With r2SCAN, we obtain for monoclinic Zr2Fe2Ni5 in No. 12 a largest atomic magnetic moment of 2.79 μ_B, a μ_0M_s of 0.00 T, an absolute spin polarisation at the Fermi level of 0.00 % and an energy change from FM to the most stable non-FM ordering of -4 meV per magnetic atom.
Calculations on cubic ordered Cd0.75Zn0.25Te in No. 215 (gap: own, wavelength: 589, thickness: 500) with r²SCAN with independent particles and HSEsol's gap yield a polarization anisotropy of the absorption onset of 0.00 eV, an α at λ = 589 nm of 4.04 per μm, a maximum theoretical power conversion efficiency (PCE) of a solar absorber layer 500 nm thick of 28.0 % and an IPA optical dielectric constant of 7.37.
Calculations on PaV3O6 in R3 with derived from displacements and Berry phases for the dielectric response (r²SCAN) yield an average frequency of the IR-active modes of 266 cm^-1.
With r²SCAN+rVV10, we obtain for the (001) surface of BiGaTe in Pnma an ionization energy of 5.2 eV.
With Boltzmann equation in r²SCAN+rVV10, we obtain for triclinic TaBr4Cl in No. 2 (remark: relaxed again to an a axis 12% shorter than its try's) an off-diagonal share of the lattice thermal conductivity at 300 K from r2SCAN Boltzmann transport of 17.83 % and an average phonon linewidth-to-frequency ratio at 300 K from the Boltzmann transport equation with r2SCAN of 4.12 %.
With r²SCAN+U, with HSE06's ε∞, we obtain for Fe3CrV4O16 in C2 a highest Γ-point phonon frequency including LO–TO splitting of 1050 cm^-1.
Experiment gives Cd4OF6 (P42/nmc) a volume of 13.82 Å³/atom (293 K, diffraction). With r2SCAN, we obtain for tetragonal Cd4OF6 in No. 137 an average volume per atom of 14 A^3/atom.
With r2SCAN, we obtain for trigonal Ti8Tl4CN3 in No. 164 a formation enthalpy of -1.0 eV/atom.
With r2SCAN, we obtain for monoclinic Ca2GeO4 in No. 14 a theoretical band gap Eg of 4.5 eV.
With TASK, we obtain for karrooite (MgTi2O5) in Cmcm a theoretical Eg^dir − Eg (TASK) of 0.05 eV.
Calculations on trigonal BaSn2 in No. 164 with r2SCAN yield a ρ of 5.77 g/cm^3, a signed distance to the hull of all other phases (positive above) of -51 meV per atom, an atomisation energy per atom of 3.55 eV/atom and a DOS(EF) of 0.04 per eV per atom.
Calculations on the (100) surface plane of monoclinic Pt2Bi3Sb in No. 4 with r2SCAN yield a work function φ of 4.3 eV.
Calculations on cubic Mg6SiO8 in No. 225 with PBEsol (remark: without LO-TO splitting) yield a highest phonon wavenumber at q = 0 (without LO–TO splitting) of 646 cm^-1.
With r2SCAN, we obtain for orthorhombic CuAuS in No. 63 a highest principal lattice thermal conductivity (LTC) at 300 K from an r2SCAN phonon BTE calculation of 4.22 W m⁻¹ K⁻¹.
Calculations on tetragonal LaCo2Ge2 in No. 139 with r2SCAN yield a formation enthalpy of -0.5 eV/atom.
With B3LYP, we obtain for Ruddlesden-Popper Ba2PbO4 a net magnetic moment μ of 0.0 Bohr magnetons per atom.
With perturbation theory (r²SCAN), we obtain for tetragonal Ga2SnTe in No. 122 an ε∞ (AMSET input) of 16.2.
With Boltzmann equation in PET-MAD, on a structure that the potential relaxed and DFT didn't, we obtain for monoclinic CdSb4O9 in No. 13 (temperature: 300) a relative coherence contribution to the lattice thermal conductivity at 300 K (BTE, machine-learned potential) of 13.63 %, a proportion of heat-carrying phonon scattering due to 4-phonon interactions at 300 K (Peierls-Boltzmann equation, machine-learning force field) of 4.9 %, a phonon MFP at 50% of cumulative κL at 300 K from the Boltzmann transport equation with an MLIP of 34.8 nm, an a-axis lattice thermal conductivity at 300 K (BTE, machine-learned potential) of 2.11 W m⁻¹ K⁻¹, a bb component of the lattice thermal conductivity tensor at 300 K (BTE with MLIP force constants) of 2.71 W m⁻¹ K⁻¹ and a lattice thermal conductivity along [001] at 300 K obtained by solving the BTE with MLIP force constants of 3.11 W m⁻¹ K⁻¹.
With r²SCANh, we obtain for orthorhombic CaSnO3 a formation enthalpy of -2.5 eV/atom.
Calculations on the (0001) surface of CaCuGe in P-6m2 with r2SCAN yield a surface energy σ of 1.1 J m⁻².
With r²SCAN+rVV10, we obtain for CdCN2 in R-3m a net magnetic moment μ of 0.0 Bohr magnetons per atom.
With r2SCAN, we obtain for orthorhombic LaYTe3 in No. 63 a ρ of 5.93 g/cm^3, a signed distance to the hull of all other phases (positive above) of 8 meV per atom and an atomisation energy per atom of 4.76 eV/atom.
Calculations on orthorhombic HgZn2S3 in No. 43 (element: S, site: S2) with the Bethe-Salpeter equation for an X-ray absorption spectrum (on r²SCAN's bands) yield a X-ray absorption cross section at the first maximum of the sulfur K edge from the Bethe–Salpeter equation of 0.23 Mb.
In experiments on Cu2Sb (P4/nmm), the Young's modulus is 101 GPa (intermetallic grain in 70Bi-20Sb-10Cu solder, nanoindentation). Calculations on cuprostibite (Cu2Sb) with r²SCAN+rVV10 yield a shear elastic modulus of 43 GPa and a modulus of elasticity of 114 GPa.
Calculations on monoclinic BiO2 in No. 15 with r²SCANh yield a net magnetic moment μ of 0.0 Bohr magnetons per atom.
Calculations on tetragonal NiZr2N2 in No. 139 with PBEsol yield an incompressibility of 243 GPa.
Calculations on monoclinic Cs4HfO4 in No. 14 (gap: own, wavelength: 532, thickness: 500) with r²SCAN with independent particles and r²SCAN's gap, at 532 nm yield a real part of the refractive index at 532 nm (provided the direct gap exceeds the photon energy) of 1.86 and a birefringence Δn at 532 nm for a photon energy below the direct gap of 0.024.
With perturbation theory (r²SCAN), we obtain for Cu2ZnGeTeS3 in Cm an ε∞ (AMSET input) of 9.6.
Calculations on tetragonal Ca3GaSbO7 in No. 107 with HSE06 yield a theoretical band gap Eg of 3.7 eV.
Calculations on hexagonal Cs3Cr2Br9 in No. 194 with r2SCAN yield a ρ of 4.24 g/cm^3, a signed distance to the hull of all other phases (positive above) of -62 meV per atom and an atomisation energy per atom of 3.06 eV/atom.
With phonons alone in r²SCAN, at 300 K, we obtain for monoclinic SrPd2Bi2 in No. 11 a r2SCAN electron mean free path at 300 K of 5.5 nm.
With r2SCAN, we obtain for orthorhombic TaMnP in No. 62 a largest atomic magnetic moment of 2.31 μ_B, a μ_0M_s of 0.00 T, an absolute spin polarisation at the Fermi level of 0.00 % and an energy change from FM to the most stable non-FM ordering of -114 meV per magnetic atom.